Calculated properties

Crystal & Symmetry & Case & expt. & Theory & Remark & Atomic volume [A^3/atom] \\
\hline
MnCr2S4 & P-1 & - & MnCr2S4 (Fd-3m): volume = 18.45 Å³/atom (diffraction) & SevenNet-0 (machine-learned potential) & doubtful & 17.8 \\
Zn2PtAg & P4/mmm & - & - & PET-MAD-S 1.6 (machine-learned potential) & - & 15.0 \\
Ta2NiAl3 & P6_3/mmc & at 20 GPa & - & EAM (force field) & doubtful: it relaxed to a cell whose proportions differ from the given one's by over 8% & 14.0 \\
chalcopyrite CuGaS2 & I-42d & - & volume = 18.75 Å³/atom (diffraction) & HSE06 & - & 19.0 \\